First-principles data

compound & symmetry & system & functional & remark & result & expt. \\
\hline
orthorhombic O1 Se4 Sn1 Sr3 & Pmc2_1 & - & r2SCAN & - & theoretical bandgap energy 2.01 eV & - \\
tetragonal Cu8 Mg3 O16 & P-4 & - & r2SCAN & - & B_0 103 GPa & - \\
orthorhombic As1 Mn13 Pd7 & Imm2 & - & r2SCAN & the magnetic order is undecided & largest site-resolved magnetic moment 3.99 Bohr magnetons; magnetisation μ_0M 0.15 T; unsigned degree of spin polarisation at E_F 10 %; FM stabilisation energy against the most favourable competing order -280.2 meV per magnetic atom & - \\
orthorhombic Hf2 O5 Zn1 & Pca2_1 & - & r2SCAN & - & heat of formation -3.23 eV atom⁻¹ & - \\
hexagonal Ni2 O5 Si1 & P-6m2 & - & r²SCAN+U & - & density 5.02 g/cm³; energy above the convex hull of competing phases 224 meV atom⁻¹ & - \\
trigonal In2 Mg2 S5 & P-3m1 & - & r²SCAN+rVV10 & - & density 3.64 g/cm³; cohesive energy per atom 3.86 eV atom⁻¹ & - \\
triclinic Fe3 Mo1 O6 & P-1 & - & r²SCAN+U & - & stabilization energy of the most stable spin configuration found, collinear or not, relative to the trial's own configuration 0.0 meV per magnetic atom; stabilisation energy of non-collinear magnetic order at fixed crystal structure 0.0 meV per magnetic atom; noncollinear stabilization energy relative to the most stable collinear configuration 0.0 meV per magnetic atom; E(lowest coplanar or collinear) − E(noncoplanar) 0.0 meV per magnetic atom; energy of the FM state above the lowest magnetic order (collinear or noncollinear) 254 meV per magnetic atom; net magnetization μ₀M with unconstrained spin directions 0.00 T & - \\
trigonal Be1 Mg1 Te2 & P3 & - & r²SCAN+rVV10 & - & density 4.33 g/cm³; energy above the convex hull of competing phases 44 meV atom⁻¹; cohesive energy per atom 3.38 eV atom⁻¹ & - \\
rhombohedral N2 Zn1 Zr1 & R-3m & (10-14) facet & r2SCAN & - & surface energy 1.10 J/m² & - \\
cubic Ni6 O8 Pt1 & Fm-3m & - & r²SCAN+U & - & density 7.51 g/cm³ & - \\
orthorhombic As1 Ga2 Ni3 & Pmn2_1 & (211) facet, spin polarization neglected & r2SCAN & - & surface energy 1.46 J/m² & - \\
triclinic Gd1 O4 Zr1 & P-1 & - & r2SCAN & - & density 7.01 g/cm³; energy above the convex hull of competing phases 88 meV atom⁻¹; cohesive energy per atom 6.88 eV atom⁻¹ & - \\
tetragonal Fe1 Ir1 Mn2 & P4/mmm & (212) facet & r2SCAN & - & surface energy 2.30 J/m² & - \\
tetragonal LiMnO2 & I41/amd & - & r²SCAN+U & - & heat of formation -2.16 eV atom⁻¹ & formation enthalpy -836.3 kJ/mol, or -2.167 eV per atom \\
tetragonal Cu2 O5 Y2 & P4_2/m & - & r²SCAN+U & - & theoretical direct band gap 1.59 eV & - \\
TcClF3 & P-1 & - & r²SCAN+rVV10 & - & largest site-resolved magnetic moment 1.50 Bohr magnetons; magnetisation μ_0M 0.00 T; FM stabilisation energy against the most favourable competing order -9.5 meV per magnetic atom & - \\